Computed values

Task: estimate the the RPA on the volume (on r2SCAN's orbitals) result for CaNiGe₂ (space group Cmcm).
Answer: volume in the random-phase approximation 18.14 Å^3/atom

Experiment gives Sr (Fm-3m) a volume of 56.32 Å³/atom (diffraction).
Q: What does the RPA on the volume (on r2SCAN's orbitals) give for fcc Sr?
A: The volume in the random-phase approximation is 54.48 Å^3/atom.

Task: estimate the the RPA on the volume (on r2SCAN's orbitals) result for Ti₅TaN₆ (space group C2/m).
Answer: volume in the random-phase approximation 9.72 Å^3/atom

Task: estimate the the RPA on the volume (on r2SCAN's orbitals) result for Ti3Se (space group Cmcm).
Answer: volume in the random-phase approximation 16.42 Å^3/atom

Task: estimate the the RPA on the volume (on r2SCAN's orbitals) result for Ti₂V₃C₄ (space group C2/m).
Answer: volume in the random-phase approximation 10.32 Å^3/atom

Task: estimate the the RPA on the volume (on r2SCAN's orbitals) result for Ni₅Si₃ (space group P6₃/mcm).
Answer: volume in the random-phase approximation 11.41 Å^3/atom